{"compound": "Hf2ZrSe4Te2", "space_group": "No. 156", "system": "I incorporated on the Se sublattice (I(Se)) (site 4 of 4), 1 out of 16", "method": "r2SCAN+D3(BJ)", "lattice parameter along the a axis [Å]": 3.822, "c-axis length [Å]": 19.38, "average nearest-neighbor distance at the 3-coordinate dopant site [Å]": 2.970, "relative variation of the volume per atom [%]": 1.303}
{"compound": "GaSc2Al3N6", "space_group": "Amm2", "system": "C substituting for N (site 3 of 6), 4.17% C", "method": "PBEsol", "lattice parameter along the a axis [Å]": 4.301, "unit cell dimension b [Å]": 4.297, "c-axis length [Å]": 12.51, "average nearest-neighbor distance at the 6-coordinate dopant site [Å]": 2.118, "relative variation of the volume per atom [%]": 0.559}
{"compound": "Au2InGa2", "space_group": "No. 194", "method": "r²SCAN", "lattice parameter along the a axis [Å]": 4.216, "c-axis length [Å]": 13.08, "experimental value": "a = 4.21, c = 12.986 Å (single crystal, 293 K, single-crystal X-ray diffraction)"}
{"compound": "Mg6CuSb", "space_group": "Amm2", "method": "r²SCAN", "lattice parameter along the a axis [Å]": 4.925, "unit cell dimension b [Å]": 6.135, "c-axis length [Å]": 11.26}
{"compound": "Si2C", "space_group": "No. 20", "method": "PBE", "lattice parameter along the a axis [Å]": 7.146, "unit cell dimension b [Å]": 7.321, "c-axis length [Å]": 5.726, "density [g/cm^3]": 3.023, "mean NN distance [Å]": 1.941, "shortest interatomic distance [Å]": 1.931}
{"compound": "Al4PAsSb2", "space_group": "No. 160", "method": "PBE", "lattice parameter along the a axis [Å]": 4.190, "c-axis length [Å]": 41.13, "density [g/cm^3]": 3.643, "mean NN distance [Å]": 2.516, "shortest interatomic distance [Å]": 2.390}
{"compound": "InBi", "space_group": "No. 129", "system": "Sn incorporated on the Bi sublattice (Sn(Bi)), biaxial ε∥ = +0.5% on (001), 25% Sn", "method": "PBE", "lattice parameter along the a axis [Å]": 4.995, "c-axis length [Å]": 4.833, "average nearest-neighbor distance at the 4-coordinate dopant site [Å]": 3.262, "relative variation of the volume per atom [%]": -3.322}
{"compound": "Sn4S7Te", "space_group": "No. 160", "method": "PBEsol", "lattice parameter along the a axis [Å]": 7.520, "c-axis length [Å]": 17.88}
{"compound": "Ag3CrO4Cl", "space_group": "No. 129", "method": "LDA", "lattice parameter along the a axis [Å]": 7.151, "c-axis length [Å]": 5.117, "density [g/cm^3]": 6.030, "mean NN distance [Å]": 1.985, "mean nearest-neighbour (NN) distance of chlorine for a coordination number of 6 [Å]": 2.606, "experimental value": "a = 7.389, c = 5.306 Å (293 K, diffraction)"}
{"compound": "HgMgS2", "space_group": "No. 156", "method": "PBEsol", "lattice parameter along the a axis [Å]": 4.099, "c-axis length [Å]": 6.599}
{"compound": "ilmenite-type ZnGeO3", "space_group": "No. 148", "method": "PBEsol", "lattice parameter along the a axis [Å]": 4.989, "c-axis length [Å]": 13.83, "experimental value": "a = 4.957, c = 13.86 Å (ilmenite type, high-pressure phase)"}
{"compound": "Fe2Ni3Zn", "space_group": "Pmmm", "method": "PBEsol", "lattice parameter along the a axis [Å]": 2.508, "unit cell dimension b [Å]": 3.491, "c-axis length [Å]": 7.522}